Computed values

DFT-r2SCAN predicts that calcium tungsten molybdenum oxide (Ca₆WMoO₁₂) (space group #146) has a mean atomic volume of 13.3 Å³/atom.

DFT-r2SCAN predicts that CaRu₂GeSi (space group #129) has a formation energy of -0.67 eV per atom.

r2SCAN+U gives iron tantalum vanadium oxide (FeTaV₂O₈) (space group #8) a mean atomic volume of 12.2 Å³/atom.

r2SCAN+U predicts that LiVO₂(SO₄) (space group #33) has a formation energy of -1.98 eV per atom.

DFT-HSE06 predicts that VSe (space group P63/mmc) has a formation energy of -1.43 eV per atom.

DFT-r2SCAN gives hafnium platinum phosphide (HfPt₅P) (space group #123) a formation energy of -0.86 eV per atom.

DFT-HSE06 gives strontium calcium antimonide (Sr₄CaSb₄) (space group #64) a calculated E_gap of 0.50 eV.

r2SCAN+U predicts that Ag3Co2F7 (space group P-1) (remark: the magnetic order is undecided) has a highest magnetic moment on any atom of 2.62 Bohr magnetons, a μ_0M_s of 0.00 T and an energy of the lowest non-ferromagnetic order relative to the ferromagnetic state of -0.2 meV per magnetic atom.

DFT-r2SCAN gives the Li-Ti-Al compound Li₃Ti₅Al₈ (space group #123) a ρ of 3.06 g/cm³, an E_coh of 3.87 eV per atom and a N(EF) of 0.557 per eV per atom.

DFT-r2SCAN predicts that rubidium palladium fluoride (Rb₂PdF₅) (space group #123) has a highest magnetic moment on any atom of 0.42 Bohr magnetons, a μ_0M_s of 0.00 T and an energy of the lowest non-ferromagnetic order relative to the ferromagnetic state of -57 meV per magnetic atom.

r2SCAN+rVV10 gives ThSeS (space group #62) a compression modulus of 102 GPa.

DFT-PBE gives titanium iridium antimonide (Ti₆IrSb) (space group #200) a shear modulus G of 41 GPa and an elastic modulus of 113 GPa.

In the lab, LaPt2 (Fd-3m) shows a volume of 19.63 Å³/atom (diffraction). DFT-r2SCAN predicts that C15 LaPt₂ has a mean atomic volume of 19.9 Å³/atom.

DFT-r2SCAN gives Co₂OBr₂ (space group #119) a net spin moment of 0.00 μB/atom.

DFT-r2SCAN predicts that titanium aluminum boride (Ti₂AlB₆) (space group #191) has a ρ of 4.07 g/cm³, an energy above the lowest-energy combination of other phases of 41 meV/atom, an E_coh of 6.29 eV per atom and a N(EF) of 0.16 per eV per atom.

DFT-r2SCAN gives Ti4Co4Si7 (space group I4/mmm) a ρ of 5.50 g/cm³, an energy above the lowest-energy combination of other phases of -42 meV/atom, an E_coh of 5.39 eV per atom and a N(EF) of 0.42 per eV per atom.

DFT-PBEsol predicts that uranium iridium silicide (UIrSi) (space group #62) (remark: the magnetic order is undecided) has a net spin moment of 0.00 μB/atom.

DFT-HSE06 gives lithium yttrium copper telluride (LiY₂CuTe₄) (space group #156) a calculated min. direct gap of 2.32 eV.

r2SCANh predicts that Cu₄B₁₂S₇ (space group #80) has a calculated E_gap of 1.91 eV.

DFT-HSE06 predicts that Lu₂BiOF₇ (space group #8) has a net spin moment of 0.00 μB/atom.

DFT-PBE predicts that Li₂MnTeO₆ (space group #34) has a formation energy of -1.58 eV per atom.

Measurements on VP2O7 (P21) find a volume of 12.38 Å³/atom (diffraction). r2SCAN+U predicts that VP₂O₇ (space group #5) has a mean atomic volume of 11.1 Å³/atom.

DFT-r2SCAN predicts that molybdenum zinc nitride (Mo₂ZnN) (space group #187) has a ρ of 8.93 g/cm³, an E_coh of 4.57 eV per atom and a N(EF) of 0.57 per eV per atom.

HSEsol predicts that rubidium zinc arsenide (RbZnAs) (space group #194) has a calculated min. direct gap of 1.00 eV, a ρ of 4.51 g/cm³ and an energy above the lowest-energy combination of other phases of -73 meV/atom.